DFT results

Ru-Cu-Ag compound Ru$_{2}$CuAg in #10 / GGA-PBE (remark: doubtful: it includes the strain energy of another functional's geometry) / energy of mixing from RuCu and RuAg in the R-3m structure: 31.95 meV/atom
GaSe (gallium monoselenide) in #194, (10-10) surface, 13.3 Å thick film / PET-MAD-S 1.6 (machine-learned potential) / surface energy: 0.3 J/m2
MgZnBiSbN4 in I-4m2 / revPBE / volume: 13 Å³/atom
alpha-GeSe in Pnma, sheet, 2 layers / rev-vdW-DF2 / ionization potential: 4.7 eV [measured: GeSe (orthorhombic layered, Pnma): ionisation energy 5.48 eV (XPS)]
zinc indium gallium oxide Zn$_{3}$InGaO$_{6}$ in #160, Cd at the In position, 1-in-4 replacement / r²SCAN / substitution energy: 3.1 eV
hafnium vanadium oxide HfVO$_{4}$ in #4 / GGA-PBEsol / largest spin moment on one atom: 0.784 μB
Ge$_{2}$NCl in #31, two-dimensional structure, N = 2 layers / HSE06@PBE / theoretical band gap: 1.3 eV
Cd2SiGeAs4 in I-4 / GGA-PBEsol / bulk modulus: 65 GPa
Ta-Nb-Ru compound TaNbRu$_{2}$ in #123 / PET-MAD-S 1.6 (machine-learned potential) / lowest optical phonon at the zone centre (negative if imaginary): 89.72 cm⁻¹
tin germanide SnGe in #216, (110) surface, d$_{slab}$ = 10.8 Å, hydrogen termination / LDA / surface energy relative to the bulk and H2 molecules: 0.269 J/m²
In$_{2}$PAs in #166, Si at the P position, 1-in-7 replacement / GGA-PBE / density of states within about 0.4 eV of the Fermi level: 0.509 states/eV per atom
GaAl$_{3}$P$_{3}$As in #160 / PET-MAD-S 1.6+D3(BJ) (machine-learned potential) / formation energy: -0.6 eV/atom
nevskite (bismuth monoselenide) / rev-vdW-DF2 / lattice constant a: 4.245 Å / lattice constant c: 22.98 Å [measured: a = 5.99 Å (298 K)]
ZrMoN2 in P-6m2, (11-20) surface, 7.4 Å film / GGA-PBEsol / work function: 3.8 eV
SnSi$_{2}$Ge$_{3}$ in #44 / PET-OMat-S+D3(BJ) (machine-learned potential) / formation energy: 0.0 eV/atom
MgPbS2 in Pmmn, (010) surface, 11.4 Å film / HSE06@PBE / theoretical smallest direct gap: 2.541 eV